{"compound": "Pd2AsTe", "space_group": "P21/c", "method": "DFT-PBEsol", "formation energy [eV/atom]": -0.36}
{"compound": "Li₅Ni₇", "space_group": "No. 25", "method": "DFT-HSE06", "remark": "doubtful: it includes the strain energy of another functional's geometry", "formation energy [eV/atom]": -0.02}
{"compound": "AlIn₆Mg₅", "space_group": "No. 71", "method": "DFT-HSE06", "remark": "doubtful: it includes the strain energy of another functional's geometry", "formation energy [eV/atom]": -0.07}
{"compound": "Cu₃GaHf₂", "space_group": "No. 69", "method": "DFT-PBEsol", "formation energy [eV/atom]": -0.26}
{"compound": "Ge₅O₂₈Si₃Y₈", "space_group": "No. 1", "method": "DFT-HSE06", "formation energy [eV/atom]": -2.97}
{"compound": "Au2CuAg5", "space_group": "I4/mmm", "method": "DFT-PBEsol", "formation energy [eV/atom]": -0.01}
{"compound": "Al₂AsGa₄P₄Sb", "space_group": "No. 65", "method": "DFT-r2SCAN", "formation energy [eV/atom]": -0.02}
{"compound": "D1a MoNi₄", "method": "OFR2", "remark": "doubtful: it includes the strain energy of another functional's geometry", "formation energy [eV/atom]": -0.09}
{"compound": "CoGa₅LaNi", "space_group": "No. 44", "method": "r²SCAN+rVV10", "formation energy [eV/atom]": -0.51}
{"compound": "CoCu₄Hf₄Ir₃Sc₄", "space_group": "No. 215", "method": "BEEF-vdW", "remark": "doubtful: it includes the strain energy of another functional's geometry", "formation energy [eV/atom]": -0.53}
{"compound": "CHf₂N", "space_group": "No. 129", "method": "r²SCAN+SOC", "remark": "doubtful: it includes the strain energy of another functional's geometry", "formation energy [eV/atom]": -1.57}
{"compound": "BaLu2O4", "space_group": "Fd-3m", "method": "SevenNet-0 (machine-learned potential)", "formation energy [eV/atom]": -3.36}
{"compound": "Cu₂S₃Zr", "space_group": "No. 11", "system": "2D slab, 1-layer", "method": "r²SCAN+D3(BJ)", "formation energy [eV/atom]": -0.91}
{"compound": "BaO₃Pd", "space_group": "No. 186", "method": "r²SCAN+D3(BJ)", "formation energy [eV/atom]": -1.67}
{"compound": "Fe8Co4Si3Ge", "space_group": "P-43m", "method": "DFT-HSE06", "remark": "doubtful: it includes the strain energy of another functional's geometry", "formation energy [eV/atom]": -0.19}
{"compound": "Hf2MoTi2S5Se5", "space_group": "Cm", "method": "rVV10", "formation energy [eV/atom]": -1.17}
{"compound": "Ge₆Ni₆Y", "space_group": "No. 191", "method": "DFT-HSE06", "remark": "doubtful: it includes the strain energy of another functional's geometry", "formation energy [eV/atom]": -0.42}
{"compound": "RbSbSr", "space_group": "No. 129", "method": "DFT (LDA)", "remark": "doubtful: it includes the strain energy of another functional's geometry", "formation energy [eV/atom]": -0.78}
{"compound": "Ag₂Al₇CaLa₂", "space_group": "No. 160", "method": "DFT-PBEsol", "formation energy [eV/atom]": -0.42}
{"compound": "Ni2SeS3", "space_group": "P-3m1", "method": "SevenNet-0 (machine-learned potential)", "remark": "doubtful: it includes the strain energy of another functional's geometry", "formation energy [eV/atom]": -0.20}
{"compound": "Y6Bi2SbO6", "space_group": "Fmmm", "method": "optB88-vdW", "remark": "doubtful: it includes the strain energy of another functional's geometry", "formation energy [eV/atom]": -3.04}
{"compound": "Rb2SnBr2Cl4", "space_group": "I4/mmm", "method": "DFT (LDA)", "formation energy [eV/atom]": -1.64}
{"compound": "La₂O₆ScY", "space_group": "No. 14", "method": "SevenNet-0 (machine-learned potential)", "formation energy [eV/atom]": -3.53}
{"compound": "GdSbSc", "space_group": "No. 129", "method": "DFT-PBEsol", "formation energy [eV/atom]": -0.91}
{"compound": "Cu2CdSiSe2Te2", "space_group": "Fmm2", "method": "DFT (LDA)", "formation energy [eV/atom]": -0.23}
{"compound": "copper germanium selenide", "space_group": "No. 36", "method": "r²SCAN+D3(BJ)-ATM", "formation energy [eV/atom]": -0.27, "experimental value": "Cu2GeSe3 (Cc): formation enthalpy -173.9 kJ/mol (powder, 298 K, EMF with a solid Cu+ electrolyte)"}
{"compound": "Cu₃Sr₃Zn₈", "space_group": "No. 71", "method": "DFT (LDA)", "remark": "doubtful: it includes the strain energy of another functional's geometry", "formation energy [eV/atom]": -0.13}
{"compound": "SeTe₃W₂", "space_group": "No. 6", "system": "2D slab, 1-layer", "method": "rVV10", "formation energy [eV/atom]": -0.01}
{"compound": "CdMgTe₄Zn₂", "space_group": "No. 160", "method": "DFT-r2SCAN", "formation energy [eV/atom]": -0.67}
{"compound": "As₂Cs₂P", "space_group": "No. 69", "method": "DFT-PBEsol", "formation energy [eV/atom]": -0.43}
{"compound": "CuMg₂Y₂", "space_group": "No. 72", "method": "BEEF-vdW", "remark": "doubtful: it includes the strain energy of another functional's geometry", "formation energy [eV/atom]": -0.11}
{"compound": "OsRuSiTi", "space_group": "No. 216", "method": "DFT-HSE06", "formation energy [eV/atom]": -1.05}